Task: estimate the a calculation of effective masses (r2SCAN on HSE06's structure, without spin-orbit coupling) result for TlCuSi$_{2}$P$_{4}$ (space group I$\bar{4}$).
Answer: m$_{h}$* along the lightest direction 0.49 mₑ, maximum eigenvalue of the hole effective-mass tensor 0.66 mₑ, energy separation between the highest and second-highest valence bands at the VBM k-point 0.16 eV, minimum energy separation to the next conduction band for states near the CBM 0.63 eV, minimum VB1–VB2 splitting over states near the VBM 0.08 eV and larger of mean m$_{e}$* and mean m$_{h}$* at the r²SCAN level 0.59 mₑ

Task: estimate the r2SCAN+rVV10 with independent particles and HSE06's gap, at 589 nm result for Tc$_{2}$O$_{5}$F$_{4}$ (space group P$\bar{1}$).
Answer: refractive-index anisotropy Δn at 589 nm (when below the direct energy gap) 0.397 and n at 589 nm (for ħω < direct E$_{g}$) 2.35

Task: estimate the r2SCAN+rVV10, averaged at 300 K result for Na3Ba3Bi2Sb (space group P-62m).
Answer: avg. m$_{h}$* 0.30 mₑ

Q: What does Boltzmann equation in r2SCAN+rVV10 give for PdSO$_{3}$ (space group P2$_{1}$/m)?
A: The mean κ$_{lat}$ at T = 300 K obtained by solving the phonon Boltzmann equation with r2SCAN force constants is 5.57 W/m-K, the κ$_{lat}$ along the lowest-conductivity axis (T = 300 K, BTE, r²SCAN) is 1.22 W/m-K, the ratio of coherence conductivity κ$_{c}$ to total lattice thermal conductivity κ$_{L}$ at 300 K (BTE with the r2SCAN functional) is 5 %, the mean relative phonon linewidth at 300 K (dispersion-corrected r2SCAN) is 2.7 % and the ratio of the largest to the smallest principal lattice thermal conductivity at 300 K in r2SCAN with van der Waals interactions is 7.7.

Q: What does DD-r2SCANH with spin-orbit coupling give for BiSr$_{2}$SbO$_{6}$ (space group P2$_{1}$/c)?
A: The calculated electronic band gap is 3.56 eV.

Q: What does HSE give for BaSbH (space group Imm2)?
A: The calculated electronic band gap is 0.00 eV.

Q: What does r²SCAN give for BiBaI (space group P4/nmm)?
A: The transparency bandwidth above the lowest plasmon energy is 0.08 eV, the spectral bandwidth of optical hyperbolicity is 1.94 eV, the C* value in CIELAB colour space is 40, the L* colour parameter is 69, the CIELAB a* is 28 and the b* is 29.

Q: What does HSE give for KCu3S2 (space group P-3m1)?
A: The calculated smallest valence-to-conduction band separation at the same k-point is 2.83 eV, the calculated density is 3.26 g/cc and the decomposition energy ΔE$_{d}$ (compound minus competing phases) is -57 meV/atom.
When KCu3S2 (CsAg3S2 type, C2/m) is measured, the density is 4.46 g/cm³ (X-ray density, X-ray diffraction). When KCu3S2 (C2/m) is measured, the band gap is 1.46 eV (powder, UV-vis absorption).